r2SCAN+D3(BJ)-ATM run on TiSi3C4 (space group Pmm2), -0.5% biaxial strain in the (001) plane finished: cell volume per atom = 10.9 Å3/atom
GGA-PBEsol run on tetragonal Ag2CuSbS4 (space group I-42m) finished: cell volume per atom = 21.7 Å3/atom
r²SCAN run on monoclinic Sc2S3 (space group C2/m), -2.25% [010] uniaxial strain finished: cell volume per atom = 21.1 Å3/atom
r²SCAN run on tetragonal MgZn2SbS4 (space group I-42m) finished: cell volume per atom = 23.1 Å3/atom
MACE-MPA-0 (machine-learned potential) run on hexagonal ordered Si0.5Ge0.5 (space group P-6m2), under biaxial strain of +1% in the (0001) plane finished: cell volume per atom = 22.2 Å3/atom
GGA-PBEsol run on AlGa2 (space group Fd-3m) finished: cell volume per atom = 18.0 Å3/atom
r²SCAN run on chalcopyrite LiInTe2, under biaxial strain of +2.4% in the (110) plane finished: cell volume per atom = 34.4 Å3/atom
r²SCAN run on Au4In7Pd (space group P-43m) finished: cell volume per atom = 22.9 Å3/atom
optB88-vdW run on orthorhombic CaYC4 (space group Cmmm), +3% [001] uniaxial strain finished: cell volume per atom = 14.9 Å3/atom
r²SCAN run on monoclinic ordered In0.75Al0.25Sb0.75As0.25 (space group Cm) finished: cell volume per atom = 31.8 Å3/atom
PET-OMat-S (machine-learned potential) run on hexagonal Zr4RuAlC2 (space group P-6m2) finished: cell volume per atom = 16.6 Å3/atom
vdW-DF-C09 run on cubic Laves phase LaIr2 finished: cell volume per atom = 18.6 Å3/atom; vs measured: volume 18.92 Å³/atom (diffraction)
r²SCAN run on orthorhombic MgZn2Se3 (space group Cmc2_1) finished: cell volume per atom = 23.9 Å3/atom
rev-vdW-DF2 run on orthorhombic CaPdRuSiGe (space group C222_1) finished: cell volume per atom = 17.8 Å3/atom
rev-vdW-DF2 run on cubic MgTaRh2 (space group Fm-3m) finished: cell volume per atom = 15.5 Å3/atom
PET-OMat-S+D3(BJ) (machine-learned potential) run on tetragonal AlAsO4 (space group I4_1md) finished: cell volume per atom = 9.2 Å3/atom; vs measured: AlAsO4 (P3121): volume 13.63 Å³/atom (293 K, diffraction)